Compound	Symmetry	Case	Method	Remark	Result	lab value
GaAs	P-3m1	Sn substituting for Ga, 1 in 18	DFT-r2SCAN	doubtful: it includes the strain energy of another functional's geometry	substitution energy 0.14 eV	-
ZrMo2O8	P-3m1	two-dimensional crystal, 2 layers	DFT (LDA)	-	electron affinity 5.94 eV	-
W3MoS8	Pmm2	Vac_W^{0} (site 2 of 3), 24-atom cell	r2SCAN+D3(BJ)	-	mean outward shift of the defect site's first shell of neighbours 0.019 Å; largest shift of a host atom 0.096 Å	-
α-Zr(0001)	-	12.9 Å film	DFT-r2SCAN	-	density of states within about 0.2 eV of the Fermi level 1.149 states/eV per atom	-
Ge5Si2C	P3m1	-	PET-OMAD-S (machine-learned potential)	-	formation energy 0.27 eV/atom	-
Cd6S5Te	P3m1	Li_Cd (site 4 of 6), 16.7% Li	DFT-PBEsol	-	lattice constant a 4.123 Å	-
Fe2Pt3Ni(001)	P2/m	19.8 Å film	RPBE	-	net magnetic moment 1.33 μB/atom	-
MgPt2Al	-	(001) film, about 10 Å thick (on the ordered crystal's own axes), with Zn for the outermost Mg	DFT-PBEsol	-	work function 4.85 eV	-
CoAg	R-3m	(10-10) surface, 3.9 Å film	DFT-PBEsol	-	surface energy 1.51 J/m2	-
MgCdHf2Re4Fe4	P1	-	rev-vdW-DF2	-	density of states within about 0.4 eV of the Fermi level 0.940 states/eV per atom; spin polarisation near the Fermi level -5.02 %; largest spin moment on one atom 1.329 μB	-
Si8C7Ge	Pm	N substituting for C (site 1 of 7), 14.3% N	DFT-PBEsol	-	lattice constant a 5.544 Å; lattice constant b 3.125 Å; lattice constant c 10.36 Å; mean distance from the doped site to its 4 nearest neighbours 1.917 Å; change in volume per atom -1.211 %	-
MgGeO3	C2/m	-	MACE-MPA-0 (machine-learned potential)	-	bulk modulus 110 GPa	MgGeO3 (R-3): bulk modulus = 180 GPa (single crystal, high-pressure single-crystal X-ray diffraction)
Sc2PBr3	P4/mmm	-	DFT-r2SCAN	-	density of states within about 0.4 eV of the Fermi level 0.274 states/eV per atom	-
BaIn4	I4/mmm	-	PET-MAD-S 1.6 (machine-learned potential)	-	formation energy -0.53 eV/atom	-
GaAl3O6	R3	Ge_Ga, 1 in 4	DFT-r2SCAN	-	net spin moment of the cell 1 μB; largest spin moment on one atom 0.217 μB	-
face-centered cubic Ir(001)	-	15.3 Å film	DFT-PBEsol	-	surface energy 3.25 J/m2	-
LaPdGa3	I-4m2	neutral La vacancy, 25-atom cell, from the pure elements	DFT-PBE	doubtful: it includes the strain energy of another functional's geometry	formation energy 3.72 eV	-
B1 YAs(001)	-	11.5 Å film	DFT-r2SCAN	-	surface energy 0.74 J/m2	-
InSb3Te6	Cm	-	PBE+D3(BJ)	-	density of states within about 0.4 eV of the Fermi level 0.217 states/eV per atom	-
YScInN3	Imm2	C substituting for N (next to 1 In, 4 Sc and 1 Y), under -1% of biaxial strain in the (100) plane, 16.7% C	DFT-PBE	-	lattice constant a 3.311 Å; lattice constant b 3.399 Å; lattice constant c 14.03 Å; mean distance from the doped site to its 6 nearest neighbours 2.362 Å; change in volume per atom 1.191 %	-
Sn2SeS3	-	sheet	DFT-PBEsol	-	calculated band gap 1.17 eV	-
InGa2AlO6	R3	Mg_Al, 1 in 4	revPBE	doubtful: it includes the strain energy of another functional's geometry	substitution energy 2.71 eV	-
LaTaO4(110)	C2/m	7.7 Å film	HSEsol	-	ionization energy 7.26 eV	-
BiSbSe2Te	P2/m	-	PBE+D3(BJ)	-	hole mass (harmonic mean over directions) 0.125 m_e	-
Al2PAs	Cm	-	DFT-r2SCAN	-	mean electronic relative permittivity 7.757; long-wavelength refractive index (mean over directions) 2.785	-
CrB-type CaSi(001)	Cmcm	5.8 Å film	r2SCAN+D3(BJ)	-	work function 3.57 eV	-
NbWMoS6	Cm	two-dimensional crystal, 2 layers	r2SCAN+rVV10	-	work function 6.04 eV	-
Sr2CaO3	P-3m1	under -2.4% of biaxial strain in the (0001) plane ({111} on the underlying cubic axes)	DFT-HSE06	-	calculated widest gap near the Fermi level 4.812 eV; calculated gap between filled and empty levels 4.812 eV	-
TaWSe4	-	Sb_Ta in a sheet, 1 in 6	DFT-PBE	-	lattice constant a 3.409 Å; lattice constant b 5.946 Å; height between the outermost atoms 3.449 Å; mean distance from the doped site to its 6 nearest neighbours 2.750 Å; change in area per atom 0.932 %	-
Sc3Al2N5	C2/m	neutral Sc vacancy (site 1 of 2), 30-atom cell, from the pure elements	DFT-PBEsol	-	formation energy 9.15 eV	-
FeTaO4(001)	P2_1/c	10.2 Å film	DFT-r2SCAN	not the ground state	ionization energy 6.38 eV	-
Ga2Te5	I4/m	-	DFT-PBEsol	doubtful	static dielectric constant 25.5	-